Simulation summary

Within PET-OMAD-S (machine-learned potential), GaBP2 (P3m1) is found to have an elastic stiffness constant C44 of 60.75 GPa, a Hill-averaged Poisson ratio of 0.240, an empirical Vickers hardness estimate of 10.12 GPa, a longitudinal wave speed cL in a polycrystal of 7.167 km s⁻¹, a transverse acoustic velocity vT in polycrystalline form of 4.191 km s⁻¹ and a Debye temperature derived from elastic moduli of 554.9 K.
Within DFT-r2SCAN, RuPtAgTi (F-43m) is found to have an elastic stiffness constant C44 of 88.21 GPa, a direction-averaged Drude plasma frequency of 4.454 eV, an orientationally averaged ρλ figure of merit of 10.21 10⁻¹⁶ Ω m² and a Hill-averaged Poisson ratio of 0.414.
Pt2CuAl (P3m1) was studied in PET-OMat-S (machine-learned potential), where its elastic stiffness constant C44 equals 38.97 GPa, its Hill-averaged Poisson ratio equals 0.352, its longitudinal wave speed cL in a polycrystal equals 4.253 km s⁻¹, its transverse acoustic velocity vT in polycrystalline form equals 2.032 km s⁻¹ and its Debye temperature derived from elastic moduli equals 278.9 K.
Within PET-OMAD-S (machine-learned potential), Föppl-structure LiO is found to have an elastic stiffness constant C44 of 39.03 GPa, a Hill-averaged Poisson ratio of 0.215, a longitudinal wave speed cL in a polycrystal of 7.917 km s⁻¹, a transverse acoustic velocity vT in polycrystalline form of 4.769 km s⁻¹ and a Debye temperature derived from elastic moduli of 785.8 K.
B2 ZrRu (Pm-3m) was studied in AM05, where its elastic stiffness constant C44 equals 69.95 GPa, its direction-averaged Drude plasma frequency equals 4.974 eV, its orientationally averaged ρλ figure of merit equals 15.66 10⁻¹⁶ Ω m², its Hill-averaged Poisson ratio equals 0.308, its longitudinal wave speed cL in a polycrystal equals 5.761 km s⁻¹ and its transverse acoustic velocity vT in polycrystalline form equals 3.032 km s⁻¹.
In experiments on Zr (P63/mmc), the C44 is 33 GPa (experimental value quoted from Smithells Metals Reference Book), the Poisson's ratio is 0.35 (298 K, grade 702, commercial purity), the longitudinal speed of sound is 4.65 km/s (polycrystal, 293 K), the transverse speed of sound is 2.3 km/s and the Debye temperature is 290 K (hexagonal). α-Zr (P6_3/mmc) was studied in PET-OMAD-S (machine-learned potential), where its elastic stiffness constant C44 equals 25.13 GPa, its Hill-averaged Poisson ratio equals 0.352, its longitudinal wave speed cL in a polycrystal equals 4.319 km s⁻¹, its transverse acoustic velocity vT in polycrystalline form equals 2.064 km s⁻¹ and its Debye temperature derived from elastic moduli equals 244.9 K.
Within GFN1-xTB (tight binding), Al4PAs3 (I-42m) is found to have an elastic stiffness constant C44 of 41.80 GPa, a Hill-averaged Poisson ratio of 0.305, an empirical Vickers hardness estimate of 4.637 GPa, a longitudinal wave speed cL in a polycrystal of 5.586 km s⁻¹, a transverse acoustic velocity vT in polycrystalline form of 2.961 km s⁻¹ and a Debye temperature derived from elastic moduli of 354.0 K.
Within PET-MAD-S 1.6 (machine-learned potential), MoSiAs (P4/nmm) is found to have an elastic stiffness constant C44 of 126.4 GPa, a Hill-averaged Poisson ratio of 0.233, a longitudinal wave speed cL in a polycrystal of 6.416 km s⁻¹, a transverse acoustic velocity vT in polycrystalline form of 3.785 km s⁻¹ and a Debye temperature derived from elastic moduli of 505.1 K.
Within CHGNet 0.3.0 (machine-learned potential), ZrS (P4/nmm) is found to have an elastic stiffness constant C44 of 14.17 GPa, a Hill-averaged Poisson ratio of 0.340, a longitudinal wave speed cL in a polycrystal of 4.034 km s⁻¹, a transverse acoustic velocity vT in polycrystalline form of 1.988 km s⁻¹ and a Debye temperature derived from elastic moduli of 251.0 K.
TaP (I41md) (at 2 GPa) was studied in PET-OMAD-S (machine-learned potential), where its elastic stiffness constant C44 equals 108.4 GPa, its Hill-averaged Poisson ratio equals 0.276, its longitudinal wave speed cL in a polycrystal equals 5.583 km s⁻¹, its transverse acoustic velocity vT in polycrystalline form equals 3.107 km s⁻¹ and its Debye temperature derived from elastic moduli equals 414.9 K.
When K (bcc, Im-3m) at ambient pressure is measured, the Poisson's ratio is 0.35 (298 K, annealed). When K (cubic, Im-3m) at ambient pressure is measured, the C44 is 1.9 GPa (single crystal, 298 K, adiabatic). K (Im-3m) (at 4 GPa) was studied in DFT-PBEsol, where its elastic stiffness constant C44 equals 5.68 GPa and its Hill-averaged Poisson ratio equals 0.414.
TiSi3C4 (P3m1) was studied in PET-OMAD-S (machine-learned potential), where its elastic stiffness constant C44 equals 61.45 GPa, its Hill-averaged Poisson ratio equals 0.271, its longitudinal wave speed cL in a polycrystal equals 9.917 km s⁻¹, its transverse acoustic velocity vT in polycrystalline form equals 5.557 km s⁻¹ and its Debye temperature derived from elastic moduli equals 828.2 K.